Calculated properties

MgCdHg4Se6 [C2], 1 + 1 superlattice by MACE-MPA-0 (machine-learned potential) (remark: doubtful: it relaxed to a cell whose proportions differ from the given one's by over 8%) → volume per atom 29.0 Å³ per atom
PdNiGe2 [Pmc21] by PBE → volume per atom 15.2 Å³ per atom
EuSrAgAuAs2 [P3m1], 1 + 1 superlattice by PET-OMat-S (machine-learned potential) → volume per atom 24.8 Å³ per atom
Pt2NiPdGe2Si2 [Pm], 1 + 1 superlattice by MACE-MPA-0 (machine-learned potential) → volume per atom 15.2 Å³ per atom
PtPdSiGe [Pc], 2 + 2 superlattice by PBE → volume per atom 16.0 Å³ per atom
SnGeSeS [Pm], 2 + 2 superlattice by CHGNet 0.3.0 (machine-learned potential) (remark: doubtful: it relaxed to a cell whose proportions differ from the given one's by over 8%) → volume per atom 25.2 Å³ per atom
BiFeO3 [R3c] by PBEsol (remark: not the ground state) → volume per atom 11.5 Å³ per atom [experiment: volume 12.36 Å³/atom (296 K, diffraction)]
WTeSe [P63mc] by rev-vdW-DF2 → volume per atom 23.0 Å³ per atom
ordered Al0.5Ga0.5P [P-4m2], 3 + 3 superlattice by PBEsol → volume per atom 20.3 Å³ per atom
Mg2TlInH6 [P4/mmm], 2 + 2 superlattice by MACE-MPA-0 (machine-learned potential) → volume per atom 12.7 Å³ per atom
Pb4TeSSe2 [P21/m], 2 + 2 superlattice by PBEsol → volume per atom 28.9 Å³ per atom
TaWMo2As2P2 [Pm], 1 + 1 superlattice by r²SCAN → volume per atom 15.6 Å³ per atom